Q: What does SevenNet-0 (machine-learned potential) give for La2Pd2O5 in P4_2/m?
A: The cell volume per atom is 14.3 Å3/atom.
Experiment gives it a volume of 14.05 Å³/atom (diffraction).